First-principles data

formula, space group, case, theory, mean atomic volume [Å^3/atom], expt.
TaRu, P4/mmm, +1% biaxial strain in the (110) plane, DFT (PBE), 16.2, unstrained TaRu (P4/mmm): volume = 15.96 Å³/atom (diffraction)